Crystal & Space group & System & measured & Method & Remark & Result \\
\hline
Pb₂SnSTeSe & Imm2, No. 44 & - & - & MACE-MPA-0 (machine-learned potential) & - & volume per atom 30 Å³/atom \\
ScSi₂ (scandium disilicide) & P6/mmm, No. 191 & with the lattice vectors of YSi₂ & - & PBEsol & - & average nearest-neighbor distance 2.584 Å; mean bond length between the Sc site and its 12 nearest neighbours 3.051 Å \\
BiSO & I4/mmm & - & - & r2SCAN & - & elastic stiffness constant C44 -0.82 GPa \\
Mg2Cd3O5 & I4/mmm & - & - & r2SCAN & - & crystallographic density Dx 6.492 g/cm³; average nearest-neighbor distance 2.216 Å; lattice parameter a 3.238 Å; c-axis length 22.73 Å; mean bond length between the Cd site and its 6 nearest neighbours 2.304 Å \\
rhombohedral BaTiO3 & R3m & - & BaTiO3 (P4mm): band gap = 3.3 eV (n-type) & HSE06 & - & theoretical energy band gap 3.7 eV \\
K₂NaAu₃C₆ & C2/m, No. 12 & - & - & HSE06 & - & theoretical energy band gap 2.6 eV \\
Sn₄S₆TeSe & Pm, No. 6 & - & - & r2SCAN+D3(BJ) & - & heat of formation -0.5 eV atom⁻¹ \\
half-Heusler TiNiGe & F-43m & - & - & PBEsol & - & heat of formation -0.7 eV atom⁻¹ \\
PbCd₂Hg₂Se₅ & I4̄m2, No. 119 & - & - & SCAN0 & - & theoretical energy band gap 1.4 eV \\
Al₂PSb & I4̄2d, No. 122 & - & - & LDA & doubtful: it includes the strain energy of another functional's geometry & heat of formation -0.3 eV atom⁻¹ \\
CaC4O4 & I41/amd & - & - & RS-DDH & - & theoretical energy band gap 7.1 eV \\
Zn₂Pb₂SnS₅ & R3m, No. 160 & - & - & PBEsol & without LO-TO splitting & highest phonon wavenumber at q = 0 (without LO–TO splitting) 261 cm-1 \\
CdY₃N & Pmmm, No. 47 & - & - & r2SCAN & - & crystallographic density Dx 5.742 g/cm³; average nearest-neighbor distance 2.601 Å; lattice parameter a 3.516 Å; length of lattice vector b 4.749 Å; c-axis length 6.809 Å; mean bond length between the Cd site and its 12 nearest neighbours 3.436 Å \\
wolframite-type NiMoO4 & P2/c & - & highest zone-centre phonon = 852 cm⁻¹ (polycrystal, 295 K, Raman spectroscopy) & r2SCAN & not the ground state; without LO-TO splitting & highest phonon wavenumber at q = 0 (without LO–TO splitting) 840 cm-1 \\
Ta₄WTi & P4/mmm, No. 123 & - & - & MS-PBEl & - & density of states within about 0.2 eV of the Fermi energy 1.440 states/eV per atom \\
InZrAg & P63/mmc & - & - & PET-MAD-S 1.6 (machine-learned potential) & - & bulk elastic modulus 93 GPa \\
FrInTe₂ & P6₃/mmc, No. 194 & - & - & r2SCAN+SOC & - & heat of formation -0.7 eV atom⁻¹ \\
V₂TiWS₈ & Pmm2, No. 25 & - & - & rVV10 & without LO-TO splitting & highest phonon wavenumber at q = 0 (without LO–TO splitting) 398 cm-1 \\
MnAl2 & P6/mmm & - & - & HISS & not the ground state & theoretical energy band gap 0.0 eV \\
Ag2Au2SnPbO4 & C2 & +1% biaxial strain in the (001) plane, other dimensions held & - & TASK & - & theoretical energy band gap 1.8 eV \\
KAuO & I4/mmm & - & - & MACE-MPA-0 (machine-learned potential) & - & heat of formation -1.0 eV atom⁻¹ \\
ZnLaPt₂Al₂ & P3̄m1, No. 164 & - & - & HSE06 & without LO-TO splitting & highest phonon wavenumber at q = 0 (without LO–TO splitting) 315 cm-1 \\
NbPt & Amm2, No. 38 & - & - & r2SCAN & - & crystallographic density Dx 14.41 g/cm³; average nearest-neighbor distance 2.719 Å; lattice parameter a 4.671 Å; length of lattice vector b 8.330 Å; c-axis length 5.117 Å; mean bond length between the Nb site and its 12 nearest neighbours 2.885 Å \\
Cd3Hg3Se2Te4 & Cm & -1.2% uniaxial strain along [010] & - & CAM-B3LYP & - & theoretical energy band gap 3.0 eV \\
LaYO₂Te & I4mm, No. 107 & - & - & LDA (VWN) & - & electron effective mass 5.43 m₀ \\
CuRh2Pt & I-4m2 & - & - & HSE06 & doubtful: it includes the strain energy of another functional's geometry & heat of formation -0.1 eV atom⁻¹ \\
PbSnTe₂ & R3m, No. 160 & -2.4% [11̄00] uniaxial strain & - & PBEsol & - & volume per atom 33 Å³/atom \\
rock-salt sodium fluoride & - & - & band gap = 11.5 eV (approximate value) & HSE06 & - & theoretical energy band gap 8.6 eV \\
Ta₂CrFe & Fm3̄m, No. 225 & +3% biaxial strain in (001), no Poisson relaxation & - & TM & - & density of states within about 0.2 eV of the Fermi energy 0.370 states/eV per atom; average Fermi velocity 3.257 10⁵ m/s; E_strain 45.58 meV per atom; ⟨σ∥⟩ (tension positive) 16.11 GPa \\
MgTe (magnesium telluride) & R3m, No. 160 & P = 1.5 GPa & MgTe (F-43m) at ambient pressure: band gap = 3.5 eV (quoted in the Experimental column of Table 1) & r2SCAN & - & theoretical lowest direct bandgap 3.319 eV \\
Co₄P₄SeS₃ & R3, No. 146 & - & - & HSE06 & - & lattice parameter a 7.698 Å; c-axis length 9.381 Å; crystallographic density Dx 5.534 g/cm³; average nearest-neighbor distance 2.189 Å; average distance between P and its 4 nearest neighbours 2.232 Å \\
cristobalite-type boron arsenate & I4̄, No. 82 & (110) plane strained biaxially by +1.2% & unstrained BAsO4 (I-4): volume = 11.26 Å³/atom (diffraction) & PBEsol & - & volume per atom 12 Å³/atom \\